1. InHgTlTe4 (I-4, No. 82): r2SCAN+rVV10 ρ 6.90 g/cm^3, energy above the convex hull of competing phases 61 meV/atom, crystal binding energy relative to isolated atoms 2.51 eV/atom
2. Ir3OsCe2 (P63/mmc, No. 194): DFT (PBE) formation energy per atom -0.6 eV/atom
3. NiCuK2F6 (I4/mmm, No. 139): r2SCAN meta-GGA formation energy per atom -2.5 eV/atom
4. Mn3S4 (Cmmm, No. 65): r2SCAN meta-GGA formation energy per atom -0.9 eV/atom
5. half-Heusler BiRhHf: r2SCAN meta-GGA magnetic moment per atom 0.0 μB/atom
6. MnRb2Cl6 (Fm-3m, No. 225): r2SCAN+rVV10 formation energy per atom -1.8 eV/atom
7. PdH (F-43m, No. 216): DFT (PBEsol) average volume per atom 9 Å3/atom [experimental value: PdH (Fm-3m): volume 8.52 Å³/atom (diffraction)]
8. AuBi2NdO4 (P4/mmm, No. 123): r2SCAN meta-GGA (remark: 4f moments left out) magnetic moment per atom 0.0 μB/atom
9. ScLa2Ge2 (P4/mbm, No. 127): r2SCAN meta-GGA maximum local moment m_max 0.20 Bohr magnetons, magnetization 0.05 T, magnitude of the spin polarization at the Fermi level 13 %, energy by which FM order is favored over the best competing order 8 meV per magnetic atom
10. ordered Zr2.5Ti1.5MoCu (P4mm, No. 99): r2SCAN meta-GGA (remark: the magnetic order is undecided) maximum local moment m_max 0.30 Bohr magnetons, magnetization 0.05 T, magnitude of the spin polarization at the Fermi level 1 %, energy by which FM order is favored over the best competing order 0.3 meV per magnetic atom
11. NbNiN2 (C2/m, No. 12): r2SCAN+rVV10 energy above the convex hull of competing phases 196 meV/atom, density of states at the Fermi energy 0.07 per eV per atom
12. VNbSi4 (P6422, No. 181): r2SCAN meta-GGA calculated E_gap 0.0 eV